C6H3Cl2OTl (P21/c): calculated and measured properties

Volume
- calculated, r2SCAN+rVV10: 14.01 Å³/atom
- expt.: 14.44 Å³/atom (100 K, diffraction)